Crystal, Space group, System, Method, Remark, Result, experiment
VZrSe4, "P-6m2, hexagonal", -, rev-vdW-DF2, -, volume per atom 23 Å^3/atom, -
Sr2PbZrO6, "Fm-3m, cubic", at a pressure of 5 GPa, DFT (r2SCAN), without LO-TO splitting, ω_max(Γ) 849 1/cm, -
Y3ScO6, "R3, rhombohedral", -, DFT (PBE), -, volume per atom 14 Å^3/atom, -
NbC, "P63/mmc, hexagonal", -, PET-MAD-S 1.6 (machine-learned potential), -, lowest q = 0 optical phonon frequency ν_opt (minus sign if imaginary) 161.6 1/cm, -
In2AlP3, "I-4m2, tetragonal", lattice parameters set to In2AlAs3 values, DFT (PBE), without LO-TO splitting, ω_max(Γ) 354 1/cm, -
cubic LaAlO3, "Pm-3m, cubic", "ε_biax = +4.5% in the (111) plane, all other strains zero", DFT (PBEsol), -, harmonic average of the effective mass of holes over crystal directions 0.998 m_0; E(ε) − E(0) 62.83 meV per atom; ⟨σ∥⟩ (tension positive) 18.74 GPa, -
CoNiO3, R-3, -4.5% biaxial strain in the (0001) plane, DFT (PBE), -, net spin moment 0.2 μB/atom, -
ordered Hf0.5Ti0.5O2, "Pmc21, orthorhombic", -, MACE-MPA-0+D3(BJ) (machine-learned potential), doubtful, volume per atom 19 Å^3/atom, -
ordered InAl0.5Ga0.5O3, "R3, rhombohedral", under biaxial strain of +1.2% in the (0001) plane, HSE06@PBE, -, computed smallest direct gap 3.487 eV, -
ordered Al0.5Ga0.5VSe4, "C2, monoclinic", -, DFT (PBEsol), -, volume per atom 25 Å^3/atom, -
SrYbMg4Bi4, "C2/m, monoclinic", -, DFT (PBEsol), -, length of lattice vector a 17.44 angstrom; unit cell dimension b 4.754 angstrom; unit-cell parameter c 8.223 angstrom; ρ 6.593 g/cm3; average nearest-neighbor distance ⟨dNN⟩ 2.984 angstrom; lattice angle β of the conventional cell 118.1 °, -
SiO2, "Ima2, orthorhombic", +2% strain applied along the [100] axis, DFT (PBEsol), -, longest O–neighbour distance in the first coordination sphere 1.627 angstrom, -
MgZn2SSe2, "P3m1, trigonal", lattice parameters set to CdZn2SSe2 values, DFT (r2SCAN), -, εs 9, -
ZrO2, "C2/m, monoclinic", -, DFT (PBEsol), -, volume per atom 15 Å^3/atom, ZrO2 (P21/c): volume = 11.88 Å³/atom (diffraction)
Cd3SeTe2, "I-4m2, tetragonal", -, PET-OMAD-S (machine-learned potential), -, volume per atom 32 Å^3/atom, -
KLaSn2O6, P4/mmm, +2.4% biaxial strain in the (001) plane, DFT (r2SCAN), -, ⟨σ∥⟩ (tension positive) 7.207 GPa, -
TaVO5, "P21/m, monoclinic", -, r2SCANh, -, computed E_gap 2.7 eV, -
cubic CsPbBr3, Pm-3m, +4.5% shear strain between [110] and [001], GLLB-SC, -, harmonic average of the effective mass of holes over crystal directions 0.179 m_0, "unstrained CsPbBr3 (Pnma): hole mass = 0.24 m_e (single crystal, angle-resolved photoelectron spectroscopy)"
ordered AlP0.25As0.375Sb0.375, "P3m1, trigonal", -1.2% strain applied along the [0001] axis, DFT (PBE), -, volume per atom 25 Å^3/atom, -
trigonal Se, P3221, at 0.5 GPa, PET-OMat-S+D3(BJ) (machine-learned potential), -, volume per atom 25 Å^3/atom, Se (P3221) at ambient pressure: volume = 27.10 Å³/atom (diffraction)
Co2AlSb, "Pmn21, orthorhombic", -, DFT (PBE), -, ρ 7.782 g/cm3; average nearest-neighbor distance ⟨dNN⟩ 2.488 angstrom; length of lattice vector a 3.991 angstrom; unit cell dimension b 5.482 angstrom; unit-cell parameter c 5.201 angstrom; mean radius of the first coordination shell around the cobalt site 2.625 angstrom, -
ordered Ga0.5Al0.5Sb, "R3m, rhombohedral", -1.5% strain applied along the [11-20] axis, DFT (PBEsol), doubtful: the gap is so narrow that the bands may be inverted, harmonic average of the effective mass of holes over crystal directions 0.068 m_0, -
ordered Ca0.5Ba0.5SnO3, "P4/mmm, tetragonal", -, SevenNet-l3i5+D3(BJ) (machine-learned potential), -, E_form -2.3 eV per atom, -
Al3AsSb2, "P3m1, trigonal", "ε_biax = -3% in the (10-10) plane, all other strains zero", PBE+D3, -, electron effective mass 0.13 m_0, -